DFT results

crystal & space group & system & method & remark & result & measured \\
\hline
CaLa$_2$O$_6$Sn & R3 & - & r²SCAN+D3(BJ) & - & effective mass of electrons 0.70 m_0 & - \\
C$_2$Ti$_3$ & R$\bar{3}$m & - & MACE-MPA-0 (machine-learned potential) & - & volume per atom 12.3 Å^3/atom & - \\
beta-indium monoselenide & - & uniaxial strain ∥ [1$\bar{1}$00]: +2% & LDA & - & volume per atom 28.0 Å^3/atom & - \\
MgNiP & I4/mmm & - & r2SCAN & - & volume per atom 14.0 Å^3/atom & - \\
TiSiO$_4$ (titanium orthosilicate) & I$\bar{4}$ & - & MACE-MPA-0 (machine-learned potential) & - & elastic modulus C$_{11}$ 46.64 GPa; elastic modulus C$_{12}$ -20.13 GPa; elastic modulus C$_{13}$ 9.12 GPa; elastic modulus C$_{33}$ 48.23 GPa; elastic modulus C$_{44}$ -0.08 GPa & - \\
Al$_3$GaMg$_2$O$_8$ & R$\bar{3}$m & - & PBEsol & - & volume per atom 9.7 Å^3/atom & - \\
orthorhombic barium disilicide & - & -0.8% (010) biaxial strain & evGW@r²SCAN & - & calculated E$_g$ (direct) 1.609 eV & BaSi2 (Pnma): smallest direct gap = 1.39 eV (film, 500 nm, 295 K, direct absorption edge from photocurrent spectrum) \\
MgCdZn2O4 & Pmm2 & - & r2SCAN & - & unit cell dimension a 3.297 angstrom; lattice constant b 6.683 angstrom; c 4.634 angstrom; crystallographic density D$_x$ 5.390 g/cm³; mean NN distance 1.993 angstrom & - \\
L12 titanium trialuminide & Pm$\bar{3}$m & uniaxial strain ∥ [110]: +0.5% & PET-OMAD-S (machine-learned potential) & - & volume per atom 15.4 Å^3/atom & - \\
F$_3$O$_3$Rb$_3$W & R3 & shear strain of +4.5% between the [1$\bar{1}$00] and [11$\bar{2}$0] directions & r²SCAN+D3(BJ) & - & average electronic part of the relative permittivity 2.410; directionally averaged long-wavelength refractive index 1.553 & - \\
HgSe (mercury selenide) & Pnma & - & rVV10 & - & lowest ω$_{opt}$(Γ) (< 0 if imaginary) 14.85 1/cm & - \\
KAgZn3O4 & Cm & - & HSE06 & - & volume per atom 13.7 Å^3/atom & - \\
Cu$_3$Si (tricopper silicide) & P6$_3$/mmc & - & PBEsol & - & phonon-induced electrical resistivity parallel to the basal plane at 300 K 6.443 uOhm cm; c-axis ρ$_e$-ph at 300 K 5.584 uOhm cm; EPC constant λ 0.272; mean free path l$_e$ of conduction electrons at 300 K 14.67 nm & Cu3Si (phase not stated): resistivity = 53 μΩ cm (film, 293 K) \\
Cu$_4$MgS$_3$Te$_2$ & R3m & - & HSEsol & - & density of states N(E) averaged over approximately E$_F$ ± 0.2 eV 0.561 states/eV per atom & - \\
B$_4$Rh$_2$Ta & Immm & [001] axis strained by +1.5%, remaining dimensions unchanged & SevenNet-0 (machine-learned potential) & doubtful: it relaxed to a cell whose proportions differ from the given one's by over 8% & lowest ω$_{opt}$(Γ) (< 0 if imaginary) -162.9 1/cm & - \\
Cd$_2$Se$_3$Zn & P3m1 & - & r2SCAN & - & calculated E$_g$ (direct) 1.106 eV & Cd2Se3Zn (alloy, P63mc): band gap = 1.99 eV (295 K, photoluminescence) \\
Al$_2$As$_4$Ga$_5$Sb$_3$ & R3m & - & PBEsol & - & volume per atom 25.3 Å^3/atom & - \\
Ag2HgSnS4 & I-42m & - & PBEsol & - & lowest ω$_{opt}$(Γ) (< 0 if imaginary) 27.11 1/cm & - \\
InPd & R$\bar{3}$m & - & WC & - & density of states N(E) averaged over approximately E$_F$ ± 0.4 eV 0.357 states/eV per atom & - \\
Ag$_2$FrRbTe$_2$ & P$\bar{3}$m1 & P = 3 GPa & TPSS & - & volume per atom 33.3 Å^3/atom & - \\
Br$_6$K$_2$LuRb & R3 & - & r2SCAN & - & effective mass of electrons 0.39 m_0 & - \\
Au$_3$Cu$_2$ & Immm & - & HSE12 & - & density of states N(E) averaged over approximately E$_F$ ± 0.2 eV 0.208 states/eV per atom & - \\
Al$_3$Ga$_2$N$_5$ & R3m & -1.2% (0001) biaxial strain & r2SCAN & - & unit cell dimension a 3.090 angstrom; c 38.49 angstrom; crystallographic density D$_x$ 4.546 g/cm³; mean NN distance 1.890 angstrom; shortest N nearest-neighbour distance 1.878 angstrom; maximum first-shell N–neighbour separation r$_{max}$ 1.957 angstrom & - \\
In$_2$AlGaN$_3$Sb & Cm & - & HSE06 & - & volume per atom 18.3 Å^3/atom & - \\